DFT results

- LaYAl2O6 (R32): DFT (PBE) unit cell dimension a 5.356 Å, length of lattice vector c 12.99 Å, D_calc 5.832 g/cm3, average nearest-neighbour interatomic distance 2.001 Å
- lead titanate (Amm2), ε_biax = -1% in the (100) plane: DFT (PBE) unit cell dimension a 3.937 Å, unit-cell parameter b 5.642 Å, length of lattice vector c 5.807 Å, D_calc 7.803 g/cm3, average nearest-neighbour interatomic distance 1.987 Å, minimum first-shell distance around Pb 2.435 Å; vs lab value: unstrained PbTiO3 (P4mm): density = 7.9 g/cm³ (single crystal)
- O3-sodium cobalt oxide (R-3m), pressure: 10 GPa: DFT (PBE) unit cell dimension a 2.878 Å, length of lattice vector c 15.15 Å, D_calc 5.221 g/cm3, average nearest-neighbour interatomic distance 2.013 Å, minimum first-shell distance around O 1.927 Å, distance from oxygen to the furthest atom in its first coordination sphere 1.927 Å; vs lab value: NaCoO2 (rhombohedral, ABCABC oxygen packing, R-3m) at ambient pressure: a = 2.88, c = 15.58 Å (powder)
- cubic tungsten trioxide: DFT-LDA unit cell dimension a 3.786 Å, D_calc 7.093 g/cm3, average nearest-neighbour interatomic distance 1.893 Å, minimum first-shell distance around W 1.893 Å, distance from tungsten to the furthest atom in its first coordination sphere 1.893 Å; vs lab value: a = 3.772 Å (powder); WO3 (P21/c): density = 7.27 g/cm³ (X-ray density)
- Cd2V2O7 (C2/m), -3.6% biaxial strain in the (001) plane: r2SCAN meta-GGA unit cell dimension a 6.805 Å, unit-cell parameter b 8.737 Å, length of lattice vector c 5.196 Å, D_calc 4.808 g/cm3, average nearest-neighbour interatomic distance 1.805 Å, minimum first-shell distance around O 1.704 Å; vs lab value: Cd2V2O7 (C2/m): a = 7.088, b = 9.091, c = 4.963 Å (on the paper's own axes)
- CrMo3N4 (P-3m1), uniaxially strained by -1.6% along [1-100]: DFT (PBEsol) unit cell dimension a 2.767 Å, length of lattice vector c 11.04 Å, D_calc 8.888 g/cm3, average nearest-neighbour interatomic distance 2.097 Å, minimum first-shell distance around N 2.017 Å, distance from nitrogen to the furthest atom in its first coordination sphere 2.153 Å
- K6O2BrI (P4/mmm): DFT (PBE) unit cell dimension a 5.331 Å, length of lattice vector c 10.66 Å, D_calc 2.594 g/cm3, average nearest-neighbour interatomic distance 2.877 Å
- NbHfSe4, nanosheet: DFT (PBEsol) unit cell dimension a 3.548 Å, unit-cell parameter b 6.174 Å, average nearest-neighbour interatomic distance 2.608 Å, thickness d from the bottommost to the topmost atom 3.268 Å, minimum first-shell distance around Nb 2.601 Å, distance from niobium to the furthest atom in its first coordination sphere 2.604 Å
- HfZnCu2Se4 (I-42m), pressure: 4 GPa: r2SCAN meta-GGA unit cell dimension a 5.631 Å, length of lattice vector c 10.97 Å, D_calc 6.555 g/cm3, average nearest-neighbour interatomic distance 2.398 Å, mean distance d_avg of the 4 nearest atoms from the Hf site 2.503 Å
- MoTa2C3 (C2/m), uniaxially strained by +1.5% along [001]: r2SCAN meta-GGA unit cell dimension a 13.66 Å, unit-cell parameter b 3.124 Å, length of lattice vector c 6.357 Å, D_calc 12.43 g/cm3, average nearest-neighbour interatomic distance 2.194 Å, minimum first-shell distance around Ta 2.180 Å
- rutile tin dioxide (P42/mnm), ε_biax = -0.8% in the (001) plane: DFT (PBEsol) unit cell dimension a 4.735 Å, length of lattice vector c 3.236 Å, D_calc 6.900 g/cm3, average nearest-neighbour interatomic distance 2.051 Å, minimum first-shell distance around Sn 2.051 Å, distance from tin to the furthest atom in its first coordination sphere 2.073 Å; vs lab value: unstrained SnO2 (cassiterite, P42/mnm): density = 6.99 g/cm³ (pure material); unstrained SnO2 (rutile, P42/mnm): a = 4.737, c = 3.186 Å (diffraction)
- W2NbCN2 (P3m1), pressure: 2 GPa: r2SCAN meta-GGA unit cell dimension a 3.088 Å, length of lattice vector c 18.10 Å, D_calc 11.12 g/cm3, average nearest-neighbour interatomic distance 1.962 Å, minimum first-shell distance around C 1.955 Å, distance from carbon to the furthest atom in its first coordination sphere 2.047 Å
- Cu9CeMg2 (P63/mmc), ε_biax = -2% in the (11-20) plane: DFT-LDA unit cell dimension a 4.852 Å, length of lattice vector c 15.42 Å, D_calc 7.885 g/cm3, average nearest-neighbour interatomic distance 2.466 Å, minimum first-shell distance around Ce 2.783 Å, distance from cerium to the furthest atom in its first coordination sphere 3.368 Å; vs lab value: unstrained Cu9CeMg2 (hexagonal, ordered CeNi3-derived, P63/mmc): a = 5.05, c = 16.29 Å (300 K, powder x-ray diffraction)
- Sr2TiSnO6 (I4/m), +0.5% biaxial strain in the (001) plane: DFT (PBEsol) unit cell dimension a 5.613 Å, length of lattice vector c 8.002 Å, D_calc 5.768 g/cm3, average nearest-neighbour interatomic distance 2.095 Å, minimum first-shell distance around O 1.950 Å, distance from oxygen to the furthest atom in its first coordination sphere 2.060 Å
- Ga3P2N (Cc): DFT (PBE) unit cell dimension a 6.340 Å, unit-cell parameter b 11.02 Å, length of lattice vector c 6.295 Å, D_calc 4.550 g/cm3, average nearest-neighbour interatomic distance 2.123 Å, conventional unit cell angle β 108.9 °
- CoBiO2F2 (C2/c): PBE+U unit cell dimension a 11.46 Å, unit-cell parameter b 5.226 Å, length of lattice vector c 5.645 Å, conventional unit cell angle β 107.1 °
- ScGa3O6 (Cm), ε_biax = -2.4% in the (001) plane: DFT (PBEsol) unit cell dimension a 12.24 Å, unit-cell parameter b 3.035 Å, length of lattice vector c 5.985 Å, D_calc 5.371 g/cm3, average nearest-neighbour interatomic distance 1.871 Å, minimum first-shell distance around Ga 1.836 Å
- CdCrSe2 (R3m): DFT (PBEsol) unit cell dimension a 4.152 Å, length of lattice vector c 20.59 Å, D_calc 5.225 g/cm3, average nearest-neighbour interatomic distance 2.517 Å
- Cr2BiYO6 (R3), ε_biax = +1.2% in the (0001) plane: DFT (PBE) unit cell dimension a 5.593 Å, length of lattice vector c 14.12 Å, D_calc 6.483 g/cm3, average nearest-neighbour interatomic distance 2.089 Å, minimum first-shell distance around Cr 2.031 Å, distance from chromium to the furthest atom in its first coordination sphere 2.106 Å
- GeSi2N4 (Imma), ε_biax = +1.6% in the (001) plane: DFT (PBEsol) unit cell dimension a 5.673 Å, unit-cell parameter b 5.694 Å, length of lattice vector c 7.822 Å, D_calc 4.858 g/cm3, average nearest-neighbour interatomic distance 1.835 Å, minimum first-shell distance around Ge 1.965 Å
- MoSSe (P-6m2), ε_biax = +0.75% in the (0001) plane: PBE+D3(BJ) unit cell dimension a 3.233 Å, length of lattice vector c 12.35 Å, D_calc 6.147 g/cm3, average nearest-neighbour interatomic distance 2.468 Å, minimum first-shell distance around Mo 2.419 Å, distance from molybdenum to the furthest atom in its first coordination sphere 2.518 Å
- Co7Ti4Ge6 (Im-3m), pressure: 2 GPa: DFT (PBEsol) unit cell dimension a 7.535 Å, D_calc 8.073 g/cm3, average nearest-neighbour interatomic distance 2.427 Å, minimum first-shell distance around Ti 2.664 Å, distance from titanium to the furthest atom in its first coordination sphere 2.705 Å, volume change -0.993 %
- chromium niobate (Cmmm), uniaxially strained by +1.5% along [010]: DFT (PBE) unit cell dimension a 6.517 Å, unit-cell parameter b 6.729 Å, length of lattice vector c 3.041 Å, D_calc 5.201 g/cm3, average nearest-neighbour interatomic distance 1.994 Å, minimum first-shell distance around Nb 1.988 Å
- cubic strontium titanate: DFT (PBEsol) unit cell dimension a 3.892 Å, D_calc 5.166 g/cm3, average nearest-neighbour interatomic distance 2.107 Å; vs lab value: a = 3.91 Å (cubic perovskite), density = 5.13 g/cm³ (synthetic)